Simulation summary

Na<sub>8</sub>CaPd (space group Cmcm) was studied in DFT (r2SCAN), where its density equals 1.58 g/cm³, its energy above competing phases equals 14 meV/atom, its cohesive energy equals 1.60 eV/atom and its states at Fermi level equals 0.42 per eV per atom.
Within r²SCAN+rVV10, AgCuHgZnI<sub>6</sub> (space group C2) is found to have a formation energy of -0.37 eV per atom.
Within r²SCANh, CuScS<sub>2</sub> (space group P3m1) is found to have a formation energy of -1.55 eV per atom.
Within DFT (r2SCAN), CaGa<sub>2</sub>Al<sub>2</sub>Ti<sub>5</sub>N<sub>10</sub> (space group P3m1) is found to have a net magnetic moment of 0.00 μB per atom.
Within hybrid DFT (HSE06), Ca<sub>4</sub>Ta<sub>6</sub>O<sub>19</sub> (space group I23) is found to have a formation energy of -3.03 eV per atom.
NaPb<sub>2</sub>LaSnSe<sub>5</sub> (space group Cm) was studied in DFT (r2SCAN), where its volume equals 29.0 Å³ per atom.
(B3P4H16)(BF4) (space group Cm) was studied in G₀W₀@r²SCAN, before the exciton, where its theoretical band gap by G0W0, before the exciton equals 8.59 eV.
LiBTe<sub>2</sub> (space group I-42d) was studied in hybrid DFT (HSE06), where its theoretical least direct gap equals 1.88 eV, its theoretical band gap with spin-orbit coupling equals 1.72 eV, its density equals 4.90 g/cm³ and its energy above competing phases equals 164 meV/atom.
Ca<sub>6</sub>Ta<sub>7</sub>N<sub>14</sub> (space group R-3) was studied in DFT (r2SCAN), where its density equals 8.48 g/cm³, its energy above competing phases equals 12 meV/atom, its cohesive energy equals 6.43 eV/atom and its states at Fermi level equals 0.27 per eV per atom.
ReIrB (space group P6<sub>3</sub>mc) was studied in DFT (r2SCAN), where its formation energy equals -0.22 eV per atom.
RbNaAl<sub>2</sub>Te<sub>4</sub> (space group P4/nbm) was studied in r²SCAN+rVV10, where its net magnetic moment equals 0.00 μB per atom.
Within DFT (r2SCAN), ScZrPd<sub>6</sub>(1 1 3) (space group P4/mmm) is found to have a surface energy of 1.92 J/m².
Zn<sub>13</sub>Sb<sub>8</sub>As<sub>2</sub> (space group C2) was studied in hybrid DFT (HSE06), where its theoretical band gap equals 0.47 eV.
BaPbMnTiO<sub>6</sub> (space group R3m) (double counting: following, bands: pbesol, kelvin: 600, wavelength: 633) was studied in PBEsol+DMFT at 600 K with no U on the anions, where its gap of the paramagnet in DMFT's optics equals 1.5 eV, its reflectance at 633 nm by DMFT equals 30 %, its absorption coefficient at 633 nm by DMFT equals 5.7 per μm, its photon energy at which an insulator's absorption reaches 5 per μm by DMFT equals 1.9 eV and its solar absorptance of an insulator's 200 nm film by DMFT equals 41 %.
Within DFT (r2SCAN), MgBeSiO<sub>4</sub> (space group P2<sub>1</sub>/c) (nonmagnetic calculation) is found to have a density of 3.05 g/cm³ and a cohesive energy of 5.91 eV/atom.
LaIrB (space group P2<sub>1</sub>/c) was studied in DFT (PBEsol), where its net magnetic moment equals 0.00 μB per atom.
Within a learned potential, harmonic, on a structure that the potential relaxed and DFT didn't, AlV<sub>3</sub>O<sub>9</sub> (space group C2/c) (element: V) is found to have a lowest optical phonon at Γ (negative if imaginary) by a learned potential of 34 cm⁻¹, a highest phonon at Γ without the LO shift by a learned potential of 1053 cm⁻¹, a lowest phonon among the waves that double the cell (negative if imaginary) by a learned potential of 13 cm⁻¹ and a top of the phonon spectrum by a learned potential of 1071 cm⁻¹.
Within r²SCAN+rVV10, from the Fermi surface, Ge<sub>4</sub>S<sub>5</sub> (space group C2/m) is found to have a mean plasma frequency of 3.21 eV.
Within HSE06+D3, Cd<sub>2</sub>AsI (space group Pmma) is found to have a volume of 31.3 Å³ per atom.
Gd<sub>8</sub>Sc<sub>8</sub>W<sub>7</sub>TeO<sub>48</sub> (space group P1) (gap: HSE06, wavelength: 193, period: 100, width: 30, height: 150) was studied in r²SCAN with the gap of HSE06, with independent particles, where its film's refractive index n at 193 nm equals 2.19 and its film's extinction coefficient k at 193 nm equals 1.17.
CdBe<sub>5</sub>Se<sub>6</sub>(0 1 0) (space group Cm) was studied in DFT (r2SCAN), where its surface energy equals 0.48 J/m².
Within hybrid DFT (HSE06), Al<sub>2</sub>SiO<sub>5</sub> (space group C2/c) is found to have a net magnetic moment of 0.00 μB per atom.
Within hybrid DFT (HSE06), IrSiS (space group P2<sub>1</sub>/c) is found to have a net magnetic moment of 0.00 μB per atom.
Al<sub>6</sub>W<sub>3</sub>O<sub>16</sub> (space group P-1) was studied in r²SCAN+U, where its shear modulus equals 114 GPa and its Young's modulus equals 290 GPa.
Within r²SCAN+rVV10, GaAl3Sb4 (space group P-43m) is found to have a volume of 29.0 Å³ per atom.
Within hybrid DFT (HSE06), IrB<sub>2</sub> (space group Pmmn) is found to have a formation energy of -0.16 eV per atom.
In the lab, LiVS2 (P-3m1) shows a volume of 15.19 Å³/atom (diffraction). LiVS2 (space group P63mc) was studied in r²SCAN+rVV10, where its volume equals 15.6 Å³ per atom.
Within DFT (r2SCAN), PtGa4 (space group Im-3m) is found to have a root-mean-square Fermi velocity of 10.00 10⁵ m/s, a plasma frequency along a of 7.79 eV, a plasma frequency along b of 7.79 eV and a plasma frequency along c of 7.79 eV.
CsTaN<sub>2</sub> (space group I-42d) was studied in DFT (r2SCAN), where its volume equals 21.3 Å³ per atom.
Pb<sub>4</sub>CuSe<sub>4</sub>I (space group P3m1) was studied in HSEsol, where its theoretical band gap equals 0.89 eV.
Within DFT (r2SCAN), CrNiAl<sub>2</sub> (space group P4/mmm) is found to have a bulk modulus of 124 GPa.
Within r²SCAN, from the Fermi surface, HfW<sub>2</sub>Re (space group Fm-3m) is found to have a mean plasma frequency of 6.37 eV.